[VASP (PBE)] +1% strained Si(111) with a mixed 2:1 F/SiH3 termination: grafting reaction energy = -0.600 eV per site, E_vac − E_VBM = 5.39 eV, electron affinity (E_vac − EC) = 4.88 eV
[PBE bands corrected to HSE06 with PBE electron-phonon scattering, in energy-diffusion and device equations] 20-µm-thick zinc-blende AlGa3N4 drift layer with a doping concentration of 2×10¹⁵ cm⁻³: BV = 3260 V, critical breakdown field = 2.03 MV/cm
[r²SCAN] Mg1 S2 Zn1 [I-42d, No. 122]: ε_elec from r2SCAN = 4.51
[r²SCAN] Cd1 Mg2 Pt1 [Fm-3m, No. 225]: total magnetic moment per atom = 0.00 μ_B/atom
[r²SCAN+rVV10] Mn2TeI2 [P-3m1]: total magnetic moment per atom = 0.00 μ_B/atom
[our DFT code (r²SCAN)] 4H-SiC with aluminum and tin doping concentrations of 10^18.8 and 10^17.2 cm^-3, respectively, grown at 1950 °C, an anion share of 0.5 and a hydrogen pressure of 10^−1 bar (remark: hydrogen from H2 or its compound with the anion, whichever gives it the lower chemical potential): log10 of the p-type carrier density in 1/cm³ = 18.08, acceptor ionization energy EA = 0.160 eV, log10 of the compensating charge density in cm⁻³ = 13.65, supersaturation (μ − μ_sat) = 0.342 eV
[r²SCAN] LiAc2Rh3 [R-3m], (10-11) surface: γ_surf = 0.93 J/m^2
[r²SCAN+rVV10] La2TeS2 [P-3m1]: calculated band gap = 2.12 eV
[r²SCAN+rVV10] C6 Sr2 Th1 [I4/mmm, No. 139]: total magnetic moment per atom = 0.00 μ_B/atom
[r²SCAN] Ba1 F1 H1 [Pnma, No. 62]: single-particle level of the hole polaron measured from the VBM = 3.89 eV
[r²SCAN] Co1 Ga1 Y2 [Fm-3m, No. 225] (remark: the magnetic order is undecided): total magnetic moment per atom = 0.34 μ_B/atom
[HSE06, with the vacuum from r²SCAN+rVV10] Cd1 Cl2 [C2/m, No. 12], (20-1)-oriented surface, against: Si: HSE06-calculated ionization energy (IE) = 8.73 eV, E_vac − EC (HSE06) = 4.32 eV
[r²SCAN] H1 In1 O2 [Pmn2_1, No. 31]: V/N = 10.0 Å3/atom; vs expt.: volume = 9.80 Å³/atom (diffraction)
[GGA-PBE] dimerized H2N–Si(NH)–Si–H surface strained by +1.5%: energy cost of strain and steric crowding = 0.93 eV per dimer
[r²SCAN] Fe6 P2 Si1 [P-62m, No. 189]: crystallographic density Dx = 6.88 g/cm3, energy relative to competing phases = 56 meV per atom, atomization energy per atom = 4.62 eV atom⁻¹, density of states at the Fermi energy = 0.64 per eV per atom
[r²SCAN+rVV10] B2 YbRh, (211)-oriented surface: work function φ = 3.28 eV
[r²SCAN] Cu1 Re2 S4 Ta1 [P-1, No. 2]: formation energy per atom = -0.67 eV atom⁻¹
[GGA-PBE] NiB [Cmcm], (110) surface, no spin: γ_surf = 1.85 J/m^2
[our DFT code (r²SCAN)] ZnTe with 10% ZnSe, doped with 10^20.6 cm⁻³ Li, grown at 1000 °C with anion share 1: log10 of the p-type carrier density in 1/cm³ = 20.43, base-10 logarithm of the equilibrium solubility in cm⁻³ = 20.74, supersaturation (μ − μ_sat) = -0.0373 eV
[r²SCAN+rVV10] O8 Pb1 Si2 Zr1 [I-4m2, No. 119]: V/N = 11.2 Å3/atom
[GGA-PBE] Cr1 V1 [P4/nmm, No. 129], (102)-oriented surface, non-spin-polarized: work function φ = 4.74 eV
[r²SCAN] Lu1 Rb1 S2 [R-3m, No. 166]: crystallographic density Dx = 5.13 g/cm3, energy relative to competing phases = -198 meV per atom, atomization energy per atom = 4.83 eV atom⁻¹
[HSE] K3 P3 W1 [P2_13, No. 198]: calculated direct band gap = 0.73 eV
[r²SCAN] tetragonal WB: crystallographic density Dx = 15.63 g/cm3, energy relative to competing phases = -62 meV per atom, atomization energy per atom = 7.46 eV atom⁻¹, density of states at the Fermi energy = 0.28 per eV per atom; vs expt.: density = 16 g/cm³ (δ, tetragonal), cohesive energy = 7.73 eV per atom (tetragonal, atomization energy from thermochemical data at 298 K)
[r²SCAN+rVV10] CsBe2AlS4 [Ima2], (011) surface: γ_surf = 0.44 J/m^2
[r²SCAN] Ir3 La1 [R-3m, No. 166]: formation energy per atom = -0.58 eV atom⁻¹
[HSE (33% exact exchange) defect energies in mass action] CuI-based alloy (CuBr fraction: 20%, dopant: S, doping level: 10^16.5/cm³, growth temp.: 350 °C, anion share: 0.81): log10 of the p-type carrier density in 1/cm³ = 20.15, log10 of the compensating charge density in cm⁻³ = 14, base-10 logarithm of the equilibrium solubility in cm⁻³ = 17.44, supersaturation (μ − μ_sat) = -0.117 eV
[GGA-PBE] As1 La1 Ni1 [P-6m2, No. 187]: total magnetic moment per atom = 0.00 μ_B/atom
[HSE (33% exact exchange) defect energies in mass action] SnSe, doped with 10^19.08 cm⁻³ Na, grown at 570 °C with anion share 1 (remark: in holes, at the solubility limit): log10 of the doping limit in cm⁻³ = 19.82
[our DFT code (PBEsol)] Si: silicon with 1 C, 2 N and 1 H added, and 1 Si removed, in charge state +1, structure 1f3f2a: energy difference ΔE with respect to the starting configuration = -0.62 eV
[r²SCAN+rVV10] Ba3 Po2 Sc1 Se3 [P6_3/mcm, No. 193], (10-10)-oriented surface: work function φ = 2.17 eV
[r²SCAN] Li3 Sb2 Y1 [P-3m1, No. 164]: total magnetic moment per atom = 0.00 μ_B/atom